{"compound": "K₂AgSbO₄", "space_group": "I4̄, No. 82", "system": "(001)-plane biaxial strain: +2%, cell clamped out of plane", "method": "DD-r2SCANH", "computed bandgap [eV]": 3.97}
{"compound": "TaW₃Mo₂", "space_group": "Cmm2, No. 35", "method": "PET-MAD-S 1.6 (machine-learned potential)", "remark": "without LO-TO splitting", "highest optical phonon frequency at Γ [1/cm]": 212}
{"compound": "LaH₂I", "space_group": "R3̄m, No. 166", "system": "+1.5% shear, axes [112̄0] and [11̄00]", "method": "rVV10", "lowest Γ-point phonon frequency excluding acoustic modes (imaginary reported as negative) [1/cm]": 36.27}
{"compound": "CuSiAsS", "space_group": "R3m", "method": "PET-OMAD-S (machine-learned potential)", "compression modulus [GPa]": 82}
{"compound": "Rh₃CuGa₂", "space_group": "P3̄m1, No. 164", "method": "DFT (LDA)", "near-Fermi-level density of states (DOS, window half-width ≈ 0.2 eV) [states/eV per atom]": 0.510}
{"compound": "Cd₄MgZnSe₅Te", "space_group": "Cm, No. 8", "system": "ε_biax = -1% in the (001) plane", "method": "PET-OMat-S (machine-learned potential)", "energy relative to the unstrained structure [meV atom⁻¹]": 1.145, "average in-plane stress (tensile positive) [GPa]": -0.628}
{"compound": "CuAu-ordered Ga₀.₅Al₀.₅N", "method": "DFT-r2SCAN", "remark": "doubtful: two programs disagree under PBEsol", "mean phonon thermal conductivity κph at a temperature of 300 K [W/(m K)]": 147.2, "lattice thermal conductivity parallel to c (300 K) [W/(m K)]": 118.4}
{"compound": "2H-gallium phosphide", "method": "DFT-HSE06", "computed minimum direct band gap [eV]": 2.182, "experimental value": "GaP (P63mc): band gap 2.19 eV (nanostructure, film, 10 K, photoluminescence excitation)"}
{"compound": "ScAgTe2", "space_group": "P-3m1", "method": "DFT-PBEsol", "cell volume per atom [Å3/atom]": 25.1}
{"compound": "3R-tantalum diselenide", "system": "+4.5% shear, axes [11̄00] and [112̄0]", "method": "r2SCAN+D3(BJ)", "average nearest-neighbor distance [Å]": 2.572, "minimum first-shell coordination distance d_min of Se [Å]": 2.571, "longest Se–X distance (X = first-shell neighbor) [Å]": 2.610}
{"compound": "NiRh₂Zn₃", "space_group": "P4/mmm, No. 123", "method": "BEEF-vdW", "formation energy per atom [eV atom⁻¹]": -0.36}
{"compound": "CaV₂Ga₄", "space_group": "I4/mmm, No. 139", "method": "DFT (LDA)", "near-Fermi-level density of states (DOS, window half-width ≈ 0.2 eV) [states/eV per atom]": 0.713}
{"compound": "Cu₆SnWSe₄S₄", "space_group": "Imm2, No. 44", "method": "DFT-HSE06", "computed bandgap [eV]": 1.40}
{"compound": "Bi₃SbSe₂Te₄", "space_group": "R3m, No. 160", "system": "-1.5% strain applied along the [11̄00] axis", "method": "HSE06+D3(BJ)", "computed minimum direct band gap [eV]": 0.641, "energy relative to the unstrained structure [meV atom⁻¹]": 1.274, "uniaxial normal stress (compression negative) [GPa]": -0.898}
{"compound": "HfNbGe₂", "space_group": "R3̄m, No. 166", "method": "optB88-vdW", "near-Fermi-level density of states (DOS, window half-width ≈ 0.2 eV) [states/eV per atom]": 0.596, "average Fermi velocity [10⁵ m/s]": 3.846}
{"compound": "SrLaAgSSe₂", "space_group": "Cmcm, No. 63", "method": "DFT-PBEsol", "cell volume per atom [Å3/atom]": 25.2}